formula	symmetry	system	method	calculated band gap [eV]	measured
PdNi3Ge2	P4mm	-	HSE	0.00	-
GeSi3	No. 166	-	rev-vdW-DF2	0.53	-
AsBr3CdCl3Rb	No. 1	using the RbCdSbBr3Cl3 cell parameters	PBE0+SOC	4.73	-
GeSi8Sn	No. 160	-	HSE	0.47	-
r-boron nitride	No. 160	-	rev-vdW-DF2	4.05	optical gap 5.95 eV (3-layer polytype, 8 K, micro-photoluminescence)
CdHgMg2SSe3	No. 38	-	HSE	1.84	-
InMgRbSr	No. 216	using the BaSrMgIn cell parameters	HSE	0.00	-
ZrGeO4	I41/a	+0.8% biaxial strain in the (100) plane	DD-RSH-CAM	7.16	-
N2OZr2	No. 139	-	M06-2X	5.39	-
As2BaMg2	No. 139	using the BaMg2P2 cell parameters	r²SCAN	0.83	-
layered LiMoO2	No. 166	under 6 GPa	HSE12s	0.00	-
BiClS2Sr	No. 12	-	SCAN+rVV10	2.02	-